DFT results

LiBiS2 (R-3m, #166) was studied in r²SCAN, where its electronic permittivity by r2SCAN equals 8.77. Within r²SCAN, BiCu8Ga7O16 (P1, #1) is found to have an electronic permittivity by r2SCAN of 5.87. Within r²SCAN, Hg2CdS3 (Cc, #9) is found to have an electronic permittivity by r2SCAN of 8.57. Within r²SCAN, dolomite-type barium titanium borate (R-3, #148) is found to have an electronic permittivity by r2SCAN of 3.82. Within r²SCAN, SrGa2O4 (strontium gallate) (P21/c, #14) is found to have an electronic permittivity by r2SCAN of 3.17. LuBi3O6 (R-3) was studied in r²SCAN, where its electronic permittivity by r2SCAN equals 5.21. Within r²SCAN, Li10Zn4O9 (P42/nmc, #137) is found to have an electronic permittivity by r2SCAN of 3.24. CuZn3InS5 (C2221, #20) was studied in r²SCAN, where its electronic permittivity by r2SCAN equals 6.31. Within r²SCAN, Ca2BeN2 (I4/mmm, #139) is found to have an electronic permittivity by r2SCAN of 5.06. K2Nb3F9 (C2/m, #12) was studied in r²SCAN, where its electronic permittivity by r2SCAN equals 2.69. Zn2AlO2N (Cmc21, #36) was studied in r²SCAN, where its electronic permittivity by r2SCAN equals 4.12. Within r²SCAN, Zn3O(SO4)2 (zinc oxysulphate) (P21/m, #11) is found to have an electronic permittivity by r2SCAN of 2.81. RuTeSe (P213, #198) was studied in r²SCAN, where its electronic permittivity by r2SCAN equals 16.71. ilmenite magnesium titanium trioxide was studied in r²SCAN, where its electronic permittivity by r2SCAN equals 4.38. Within r²SCAN, Y3GaS6 (Cmc21, #36) is found to have an electronic permittivity by r2SCAN of 5.94. AsS2 (P21, #4) was studied in r²SCAN, where its electronic permittivity by r2SCAN equals 7.40. Within r²SCAN, Ag2MgSiTe4 (I-4, #82) is found to have an electronic permittivity by r2SCAN of 7.90. Within r²SCAN, wurtzite-stannite copper cadmium germanium sulfide (Pmn21, #31) is found to have an electronic permittivity by r2SCAN of 7.52. Within r²SCAN, In4S5 (C2/m, #12) is found to have an electronic permittivity by r2SCAN of 7.48. Within r²SCAN, Ga8BiAs7 (F-43m, #216) is found to have an electronic permittivity by r2SCAN of 14.00. CaGaAlSe4 (Ama2, #40) was studied in r²SCAN, where its electronic permittivity by r2SCAN equals 5.82. Within r²SCAN, Ca4Ta6O19 (I23, #197) is found to have an electronic permittivity by r2SCAN of 4.08. Bi4MgO8 (P-1, #2) was studied in r²SCAN, where its electronic permittivity by r2SCAN equals 6.47. La3ScO6 (Ia-3, #206) was studied in r²SCAN, where its electronic permittivity by r2SCAN equals 4.15. Ac2O3 (actinium sesquioxide) (Ia-3, #206) was studied in r²SCAN, where its electronic permittivity by r2SCAN equals 3.77. Within r²SCAN, Ag2CdSnTe2Se2 (P1, #1) is found to have an electronic permittivity by r2SCAN of 10.12. Rb2Cd2O3 (P21/c, #14) was studied in r²SCAN, where its electronic permittivity by r2SCAN equals 4.25. Rb2HgSnSe4 (I-42m) was studied in r²SCAN, where its electronic permittivity by r2SCAN equals 5.60. BiAsS3 (Pna21) was studied in r²SCAN, where its electronic permittivity by r2SCAN equals 8.24. Within r²SCAN, ilmenite-type potassium metaantimonate is found to have an electronic permittivity by r2SCAN of 3.09. Within r²SCAN, CaF2 (Pnma) is found to have an electronic permittivity by r2SCAN of 2.33. Experiment gives CaF2 (fluorite, Fm-3m) an electronic permittivity of 2.05 (300 K, FT-IR reflectivity and transmittance with Lorentz fit). AcSnSe3 (P21/c, #14) was studied in r²SCAN, where its electronic permittivity by r2SCAN equals 7.36.